First-principles data

Crystal & Symmetry & Method & Remark & E_form [eV atom⁻¹] & measured \\
\hline
Si3GeC4 & P-43m & r²SCAN & - & -0.19 & - \\
HfMo2NbN4 & Pmm2 & LDA & - & -1.28 & - \\
MgZrAg & P63/mmc & PBEsol & - & -0.10 & - \\
ZrGaSi₂ & I4/mmm & TM & - & -0.44 & - \\
Zr₃CN₂ & P-3m1 & r²SCAN & - & -1.69 & - \\
PbMgSSe & P-4m2 & PBEsol & - & -0.75 & - \\
In₃Ga₂AlP₂As₄ & P1 & rSCAN & doubtful: it includes the strain energy of another functional's geometry & -0.44 & - \\
ordered PbS₀.₂₅Te₀.₇₅ & R3m & PBEsol & - & -0.19 & - \\
MoV₂C₂ & R-3m & optB88-vdW & doubtful: it includes the strain energy of another functional's geometry & -0.34 & - \\
NbV3C4 & Pmm2 & r²SCAN & - & -0.06 & - \\
CaLaIrCu & P3m1 & r²SCAN+SOC & - & -0.41 & - \\
CuAu-ordered CuInS₂ & P-4m2 & r²SCAN & - & -0.65 & CuInS2 (I-42d): formation enthalpy = -222 kJ/mol (give or take 0.034, from 902 to 1,110 K, by Knudsen-cell mass spectrometry) \\
In₅P₂AsSb₂ & I-4m2 & PBEsol & - & -0.12 & - \\
MgHfCoGa & F-43m & LDA & - & -0.26 & - \\
CsBrF₂ & P6₃/mmc & PET-MAD-S 1.6 (machine-learned potential) & - & -1.96 & - \\
BaSbO₃ & R-3 & r²SCAN & - & -2.20 & - \\
K₂YBiSe₄ & P2/m & HSE06 & - & -1.42 & - \\
Cs3K2AgSb2 & R-3m & PET-OMAD-S (machine-learned potential) & - & -0.42 & - \\
Ca₂TiGeO₆ & Fm-3m & r²SCAN & - & -2.94 & - \\
ordered Mg₃Ga₀.₅Al₀.₅ & P4/mmm & PBEsol & - & -0.04 & - \\
Cu2NiPt & P4/mmm & r²SCAN-L & - & -0.07 & - \\
HfAg₂In & F-43m & HSE06 & doubtful: it includes the strain energy of another functional's geometry & 0.02 & - \\
CsTiO₆Cl & P312 & MACE-MPA-0 (machine-learned potential) & - & -0.98 & - \\
B2 VRu & Pm-3m & rSCAN & - & -0.28 & - \\